Computed values

crystal  space group  system  method  remark  result  experiment
MoTiRu<sub>2</sub>Si<sub>4</sub>  Pm  -  TPSS  -  density of electronic states g(E) within roughly 0.2 eV on either side of the Fermi level 0.635 states/eV per atom  -
BiLi<sub>2</sub>KS<sub>4</sub>  I-42m  -  DFT-PBEsol  -  bulk elastic modulus 26 GPa  -
Mn<sub>2</sub>B<sub>2</sub>Si  Cmmm  -1.6% biaxial strain in the (001) plane  r2SCAN+rVV10  -  density of electronic states g(E) within roughly 0.2 eV on either side of the Fermi level 0.361 states/eV per atom; energy difference ΔE with respect to the unstrained lattice 9.605 meV per atom; half-trace of the in-plane stress tensor (compression negative) -11.72 GPa  -
Ga4PBi2Sb  R3m  -  DFT-PBEsol  -  density of electronic states g(E) within roughly 0.2 eV on either side of the Fermi level 0.098 states/eV per atom  -
Na2TiCl6  P-3m1  -  PET-OMat-S (machine-learned potential)  doubtful: it relaxed to a cell whose proportions differ from the given one's by over 8%  formation energy -1.79 eV atom⁻¹  -
ordered AlP<sub>0.2</sub>As<sub>0.2</sub>Sb<sub>0.6</sub>  Imm2  -  DFT (r2SCAN)  -  lattice constant a 4.202 Å; unit-cell edge length b 4.204 Å; cell parameter along the c axis 29.58 Å; mass per unit volume 3.853 g/cm3; mean nearest-neighbor separation 2.553 Å; smallest first-neighbour distance of arsenic 2.496 Å  -
LaBiAl2O6  R3  -  MACE-MPA-0 (machine-learned potential)  without LO-TO splitting  maximum zone-center phonon frequency (no LO-TO splitting) 705 cm⁻¹  -
Hg<sub>3</sub>S<sub>2</sub>Se  Cmc2<sub>1</sub>  -  hybrid DFT (HSE06)  -  formation energy -0.27 eV atom⁻¹  -
ordered ZnS<sub>0.5</sub>Te<sub>0.5</sub>  P3m1  +2.4% biaxial strain in the (11-20) plane  PET-OMat-S (machine-learned potential)  -  wavenumber of the lowest-lying optical phonon at the Brillouin zone centre (negative if imaginary) 27.94 cm⁻¹  -
PtV  Pm-3m  on the lattice of VRu  DFT (r2SCAN)  doubtful  density of electronic states g(E) within roughly 0.2 eV on either side of the Fermi level 1.262 states/eV per atom; average Fermi velocity 3.511 10⁵ m/s; degree of spin polarisation around E<sub>F</sub> 42.18 %  -
SnAgLi<sub>2</sub>  Fm-3m  -  SCAN  -  mean atomic volume 16.7 Å3/atom  volume = 17.68 Å³/atom (diffraction)
GaCu<sub>2</sub>Mg  P4/mmm  -  DFT (r2SCAN)  -  lattice constant a 4.071 Å; cell parameter along the c axis 3.368 Å; mass per unit volume 6.579 g/cm3; mean nearest-neighbor separation 2.642 Å; smallest first-neighbour distance of gallium 2.642 Å; maximum distance from Ga to its first-shell neighbors 2.878 Å  -